| crystal | symmetry | system | theory | remark | result | experiment |
|---|---|---|---|---|---|---|
| As (arsenic) | Pm-3m, No. 221 | - | DFT-PBEsol | doubtful | electronic density of states near the Fermi level (within about 0.2 eV) 0.403 states/eV per atom | - |
| GeSi7C7Sn | P3m1, No. 156 | -1% axial strain in the [0001] direction | GFN1-xTB (tight binding) | - | average volume per atom 12.5 Å³/atom | - |
| NaLiNbSe2 | P3m1, No. 156 | - | PBE+D3(BJ) | - | average volume per atom 20.8 Å³/atom | - |
| cubic tungsten trioxide | - | - | DFT-PBE | - | average volume per atom 14.0 Å³/atom | WO3 (P21/c): volume 13.24 Å³/atom (diffraction) |
| AgFeO2 | Cmcm | - | vdW-DF-C09 | - | maximum atom-resolved spin moment 3.717 μB | - |
| Al3PAs2 | P3m1, No. 156 | - | DFT-PBEsol | - | C13 40.78 GPa; C33 149.1 GPa; C44 36.44 GPa | - |
| ordered Sn0.25Si0.75C | P3m1, No. 156 | biaxial ε_∥ = +2.25%, (0001) plane | DFT-PBE | - | length of lattice vector a 3.289 Å; unit-cell edge length c 10.56 Å; calculated density 4.213 g/cm³; mean nearest-neighbor separation 1.928 Å; shortest Si–X distance (X in the first shell) 1.866 Å; largest Si–ligand distance in the first coordination shell 1.993 Å | - |
| Ca2TiSiO6 | P4/mmm, No. 123 | -0.5% axial strain in the [110] direction | LAK | doubtful | m_e* 0.63 m_0 | - |
| CdZn5S3Se3 | Cm, No. 8 | biaxial ε_∥ = +3%, (100) plane | PET-OMat-S (machine-learned potential) | - | elastic strain energy 13.78 meV per atom; mean in-plane normal stress in the tension-positive convention 3.074 GPa | - |
| Sc2GaAlN4 | Cm, No. 8 | biaxial ε_∥ = -4.5%, (001) plane | hybrid DFT (HSE06) | - | calculated E_g (direct) 2.882 eV | - |
| CdAuSb | P4/nmm | - | DFT (LDA) | - | length of lattice vector a 5.061 Å; unit-cell edge length c 5.575 Å; calculated density 10.03 g/cm³; mean nearest-neighbor separation 2.790 Å; shortest Sb–X distance (X in the first shell) 2.797 Å; largest Sb–ligand distance in the first coordination shell 2.992 Å | - |
| PbCdSe2 | R-3m, No. 166 | - | DFT (LDA) | - | directionally averaged hole effective mass (harmonic mean) 0.444 m_0 | - |